Calculated properties

NaPb2Mn2V3O12 (I-42d)
functional: r2SCAN+U
calculated Eg (direct): 2.46 eV

Li2MgSi4Se2S2 (P-3m1)
functional: DFT-HSE06
calculated Eg (direct): 1.46 eV
calculated Eg (with SOC): 1.40 eV

Li3Be3As2P (P4/nmm)
functional: DFT-HSE06
calculated Eg (direct): 1.49 eV

Sc2SeS2 (Immm)
functional: DFT-HSE06
calculated Eg (direct): 2.59 eV
calculated Eg (with SOC): 2.10 eV
density ρ: 3.39 g/cm3
formation energy ΔEcp relative to the most competing phases: 17 meV/atom

CaTaSbO6 (P2/c)
functional: DFT-HSE06
calculated Eg (direct): 5.47 eV
density ρ: 6.03 g/cm3

HgSbO3 (C2/m)
functional: DFT-HSE06
calculated Eg (direct): 2.21 eV
density ρ: 6.71 g/cm3

Ba3LaLu2ScO9 (R3)
functional: DFT-HSE06
calculated Eg (direct): 4.73 eV

PbC2N2H7I2Br (P1)
functional: DFT-HSE06
calculated Eg (direct): 2.44 eV

LiGeN (R3m)
functional: HSE06+D3
calculated Eg (direct): 2.66 eV
density ρ: 4.33 g/cm3

PtSn3O8 (Cmmm)
functional: DFT-HSE06
calculated Eg (direct): 2.88 eV
calculated Eg (with SOC): 2.95 eV
density ρ: 8.04 g/cm3
formation energy ΔEcp relative to the most competing phases: 6 meV/atom

CsInSb4 (C2)
functional: DFT-HSE06
calculated Eg (direct): 1.55 eV

Li3ScTi4Co2Ni3Ge5 (P1)
functional: DFT-HSE06
calculated Eg (direct): 1.30 eV

TeO2 (Fdd2)
functional: HSE06+D3
calculated Eg (direct): 5.30 eV
calculated Eg (with SOC): 4.34 eV
density ρ: 5.83 g/cm3
formation energy ΔEcp relative to the most competing phases: 31 meV/atom
measured: TeO2 (alpha-TeO2 (paratellurite), P41212): smallest direct gap = 3.79 eV (powder, diffuse reflectance spectroscopy); TeO2 (amorphous): optical gap = 3.79 eV (UV optical absorption); TeO2 (phase not stated): density = 5.91 g/cm³ (one of two forms listed, form not named)

NbSbO5 (P-1)
functional: DFT-HSE06
calculated Eg (direct): 4.37 eV
calculated Eg (with SOC): 4.23 eV
density ρ: 5.90 g/cm3
formation energy ΔEcp relative to the most competing phases: -20 meV/atom

Li3Ti4SbO12 (R3)
functional: DFT-HSE06
calculated Eg (direct): 4.64 eV
calculated Eg (with SOC): 4.49 eV

In4Se3S (P63mc)
functional: r2SCAN+rVV10
calculated Eg (direct): 0.90 eV

BeSc2Se4 (Pnma)
functional: DFT-HSE06
calculated Eg (direct): 2.23 eV

Al7Sn2GeSiSb7 (P3m1)
functional: DFT-HSE06
calculated Eg (direct): 0.68 eV

NiTi3O7 (P21/m), spin-unpolarized
functional: DFT-HSE06
calculated Eg (direct): 3.51 eV
density ρ: 3.61 g/cm3

KFeS2 (C2/c)
functional: DFT-HSE06
calculated Eg (direct): 2.63 eV

Au3NbTe3Se (R3m)
functional: r2SCAN+rVV10
calculated Eg (direct): 1.39 eV

Dy6ZnTiO12 (Cm)
functional: DFT-HSE06
remark: 4f levels left out
calculated Eg (direct): 5.24 eV
calculated Eg (with SOC): 5.14 eV

Cs2InGaTe4 (Cc)
functional: DFT-HSE06
calculated Eg (direct): 2.26 eV

Sr3MoO6 (P21/c)
functional: DFT-HSE06
calculated Eg (direct): 3.75 eV